Simulation summary

compound  space group  case  functional  volume [Å³ per atom]  expt.
Cd2Zn6S7Se  P3m1, trigonal  (0001) in-plane biaxial strain of -1.6%  Stillinger-Weber (force field)  21  -
LiScF4  R-3m, rhombohedral  external pressure of 5 GPa  DFT-PBE  11  -
CaCoO2  P4/mmm  -1% uniaxial strain along [100]  rigid-ion Morse (force field)  12  -
Mn3Co2O5  R-3m  -1.5% biaxial strain in the (11-20) plane  CHGNet 0.3.0 (machine-learned potential)  11  -
Ti3Mo3Al2C4  P3m1  -  DFT-PBEsol  12  -
PdAu6AgIn2  P3m1, trigonal  -  SevenNet-l3i5 (machine-learned potential)  21  -
InNaO  P4/mmm  -  DFT-PBE  17  -
A-type Gd2O3  -  -  rigid-ion Morse (force field)  15  Gd2O3 (Ia-3): volume 15.70 Å³/atom (diffraction)
Hf2CSi  Pmmn, orthorhombic  external pressure of 12 GPa  DFT-r2SCAN  15  -
Nb2CS MAX phase  P63/mmc, hexagonal  -  DFT-r2SCAN  14  -
InGaPAs  P-4m2  -  DFT-PBEsol  24  -
c-ZrO2  -  -  DFT-PBEsol  11  volume 11.34 Å³/atom (diffraction)
Hf6CN5  C2/m, monoclinic  +0.8% [100] uniaxial strain  DFT-r2SCAN  12  -
hexagonal WSi2  -  -  r²SCAN+rVV10  13  WSi2 (I4/mmm): volume 13.48 Å³/atom (diffraction)
Zr4S2Se3Te3  P3m1, trigonal  -  r²SCAN+rVV10  27  -
ordered Cd0.6Zn0.4S  R3m, rhombohedral  -2% [11-20] uniaxial strain  Stillinger-Weber (force field)  22  -